Computed values

At the r2SCANh level, tetragonal BaCu2Se2 in I4/mmm shows a computed smallest direct gap of 1.23 eV, a density of 6.51 g/cm^3 and an E_compound − E_competing phases of 26 meV/atom. As measured, BaCu2Se2 (Pnma) has a band gap of 1.63 eV (diffuse reflectance).
According to HSE06, tetragonal CaBeSiO4 in I-4 has a computed smallest direct gap of 7.24 eV and a density of 2.80 g/cm^3.
At the HSE06 level, rhombohedral magnesium hafnate in R-3 shows a computed smallest direct gap of 6.78 eV.
At the r2SCAN+rVV10 level, SrCaSi in Pnma shows a computed smallest direct gap of 0.68 eV.
According to HSE06, tetragonal Rb2HgO2 in I4/mmm has a computed smallest direct gap of 3.70 eV.
At the HSE06 level, CuCrS2 in R3m shows a computed smallest direct gap of 2.24 eV. Experiment gives CuCrS2 (R3m) a smallest direct gap of 1.21 eV (nanostructure, UV-vis-NIR absorption).
At the HSE06 level, ZnSnF6 in R-3 shows a computed smallest direct gap of 6.36 eV.
According to HSE06, orthorhombic CaCdHf2O6 in Pmn21 has a computed smallest direct gap of 4.91 eV.
According to r2SCANh, trigonal calcium magnesium nitride in P-3m1 has a computed smallest direct gap of 3.42 eV, a density of 2.98 g/cm^3 and an E_compound − E_competing phases of -51 meV/atom. In experiments on CaMg2N2 (P-3m1), the band gap is 3.2 eV (trigonal P-3m1, powder, 300 K, diffuse reflectance).
According to HSE06, rhombohedral TlCr2SbO6 in R-3 has a computed smallest direct gap of 4.53 eV.
According to HSE06, hexagonal Hg3AsSe4Br in P63mc has a computed smallest direct gap of 2.19 eV.
At the r2SCAN level, orthorhombic KCr2H7 in Amm2 shows a computed smallest direct gap of 0.44 eV.
According to r2SCAN+U, rhombohedral Co2AsO3(AsO4) in R3 (nonmagnetic calculation) has a computed smallest direct gap of 2.48 eV.
According to HSE06, cubic K2UTcO6 in Fm-3m has a computed smallest direct gap of 2.35 eV and a density of 6.25 g/cm^3.
According to HSE06, tetragonal Ac2MgO4 in I4/mmm has a computed smallest direct gap of 3.87 eV and a density of 8.06 g/cm^3.
At the HSE06+D3 level, tetragonal In2SnTe in I-42d shows a computed smallest direct gap of 0.54 eV, a density of 5.70 g/cm^3 and an E_compound − E_competing phases of 59 meV/atom.
At the HSE06 level, orthorhombic NaPrSnO4 in Pmc21 (remark: 4f levels left out) shows a computed smallest direct gap of 4.17 eV.
According to PBE, orthorhombic K2Be3SiAs4 in C222 has a computed smallest direct gap of 0.82 eV.
According to HSE06, rhombohedral KAl(CO3)2 in R-3c has a computed smallest direct gap of 7.11 eV.
According to HSE06, monoclinic RbKPb2S3 in Cc has a computed smallest direct gap of 2.49 eV.
At the HSE06 level, tetragonal NaFe2As2 in I4/mmm shows a computed smallest direct gap of 0.69 eV.
According to HSE06, triclinic CsCO2N4 in P-1 has a computed smallest direct gap of 2.69 eV.
At the r2SCAN+rVV10 level, rhombohedral ThI2F2 in R-3m shows a computed smallest direct gap of 2.55 eV.
At the HSE06 level, tetragonal potassium triiodide in P4/mmm shows a computed smallest direct gap of 1.64 eV.